PBE run on tetragonal MoWO6 (#99), -1.5% biaxial strain in the (001) plane, other dimensions held finished: mean distance to the nearest neighbour = 1.808 Å, shortest distance from O to its first shell of neighbours = 1.712 Å, longest distance from O to its first shell of neighbours = 1.892 Å
PET-OMat-S+D3(BJ) (machine-learned potential) run on monoclinic TaScCl8 (#3), -1% biaxial strain in the (001) plane finished: volume = 26.0 Å³/atom
PBE+D3(BJ) run on trigonal Au2Cd2O5 (#164) finished: formation energy = -0.19 eV/atom
r²SCAN+rVV10 run on trigonal V2N (#164) finished: density of states within about 0.2 eV of the Fermi level = 0.545 states/eV per atom, mean Fermi velocity = 4.149 10⁵ m/s
PBE run on Mo (P63/mmc) finished: volume = 16.1 Å³/atom [lab value: Mo (Im-3m): volume 15.57 Å³/atom (diffraction)]
r²SCAN+D4 run on trigonal Al4Te2SeS (#156) finished: volume = 27.4 Å³/atom
PET-OMat-S (machine-learned potential) run on antiperovskite Sc3AlC (Pm-3m), on the lattice of Sc3GaC finished: bulk modulus = 104 GPa
optB88-vdW run on tetragonal SnZnLi2S4 (#82) finished: calculated smallest direct gap = 2.081 eV [lab value: SnZnLi2S4 (Pc): band gap 2.87 eV (powder, diffuse reflectance)]
PBE run on hexagonal Rh (#194) finished: lowest optical phonon at the zone centre (negative if imaginary) = 88.85 cm⁻¹
PBE run on hexagonal In3NiHo2 (#194) finished: volume = 22.4 Å³/atom
r²SCAN run on orthorhombic TaTiSi4 (#22), +4.5% uniaxial strain along [100] finished: lattice constant a = 5.003 Å, lattice constant b = 8.288 Å, lattice constant c = 8.498 Å, density = 6.431 g/cm³, mean distance to the nearest neighbour = 2.544 Å, shortest distance from Ta to its first shell of neighbours = 2.589 Å
rigid-ion Morse (force field) run on orthorhombic SnGe3O8 (#71), -0.8% uniaxial strain along [010] finished: energy relative to the unstrained cell = 0.826 meV/atom, uniaxial stress, positive in tension = -3.321 GPa
rVV10 run on trigonal WTaS2Se2 (#156), -0.75% biaxial strain in the (0001) plane finished: volume = 20.5 Å³/atom
GFN1-xTB (tight binding) run on monoclinic SiGe (#8) finished: calculated smallest direct gap = 0.670 eV
PBEsol run on rhombohedral NbKS3 (#160) finished: static dielectric constant = 37.8
SCAN run on Ba3ZrTi2O9 (P4mm), +2% biaxial strain in the (001) plane, other dimensions held finished: energy relative to the unstrained cell = 12.84 meV/atom, mean in-plane stress, positive in tension = 7.582 GPa
PET-OMat-S (machine-learned potential) run on orthorhombic Si5C4Ge (#44), -2% uniaxial strain along [010] finished: volume = 11.9 Å³/atom
LDA run on GeInSbSe4 (I-4m2), on the lattice of GeBiSbSe4 (remark: doubtful) finished: density of states within about 0.2 eV of the Fermi level = 0.246 states/eV per atom
r²SCAN+rVV10 run on hexagonal Al2CuAg (#187), +1% biaxial strain in the (10-10) plane finished: density of states within about 0.2 eV of the Fermi level = 0.220 states/eV per atom, energy relative to the unstrained cell = 2.098 meV/atom, mean in-plane stress, positive in tension = 2.193 GPa
optB88-vdW run on monoclinic Zr3WSeTe7 (#6) finished: density of states within about 0.4 eV of the Fermi level = 0.548 states/eV per atom
PBEsol run on orthorhombic W2C, +2.4% uniaxial strain along [001] finished: lattice constant a = 4.667 Å, lattice constant b = 6.021 Å, lattice constant c = 5.306 Å, density = 16.91 g/cm³, mean distance to the nearest neighbour = 2.100 Å, shortest distance from W to its first shell of neighbours = 2.100 Å [lab value: W2C (Pbcn): a = 4.719, b = 6.017, c = 5.181 Å (single crystal, single-crystal X-ray diffraction, on the paper's own axes); unstrained W2C (phase not stated): density 17.2 g/cm³ (298 K)]
LDA run on HfZrAs3Se (P4mm), +3% biaxial strain in the (110) plane, other dimensions held finished: density of states within about 0.2 eV of the Fermi level = 0.199 states/eV per atom, energy relative to the unstrained cell = 30.12 meV/atom, mean in-plane stress, positive in tension = 8.026 GPa
PBE run on cubic SnSiO3 (#221) finished: volume = 10.2 Å³/atom
SevenNet-0 (machine-learned potential) run on AgSbO2 (C2/m) (remark: without LO-TO splitting) finished: highest zone-center phonon = 589 cm-1
PBEsol run on PtSe2, isolated sheet, -1.5% biaxial strain in its plane finished: lowest optical phonon at the zone centre (negative if imaginary) = 178.8 cm⁻¹
LDA run on Pt2Re2SeTe7 (P3m1) (remark: doubtful: it includes the strain energy of another functional's geometry) finished: formation energy = 0.12 eV/atom
optB88-vdW run on cubic BiPt (#221) finished: density of states within about 0.2 eV of the Fermi level = 0.454 states/eV per atom, shear modulus (Hill average) = 19.25 GPa, Young's modulus (Hill average) = 54.35 GPa, energy relative to the P63/mmc structure = 236.3 meV/atom, Poisson's ratio (Hill average) = 0.412, longitudinal speed of sound in a polycrystal = 2.943 km/s
LDA run on monoclinic TaAlO4 (#12) finished: calculated smallest direct gap = 4.227 eV
Buckingham (force field) run on TiO2-II, -0.75% biaxial strain in the (100) plane finished: volume = 9.9 Å³/atom [lab value: unstrained TiO2 (P42/mnm): volume 10.41 Å³/atom (diffraction)]
MACE-MPA-0 (machine-learned potential) run on VTa (R-3m) finished: volume = 16.4 Å³/atom
rev-vdW-DF2 run on CdI2-type HfTe2 finished: volume = 29.8 Å³/atom
SevenNet-l3i5 (machine-learned potential) run on rhombohedral Ta3MnLi2O8 (#160), +2% uniaxial strain along [0001] finished: energy relative to the unstrained cell = 1.308 meV/atom, uniaxial stress, positive in tension = 1.764 GPa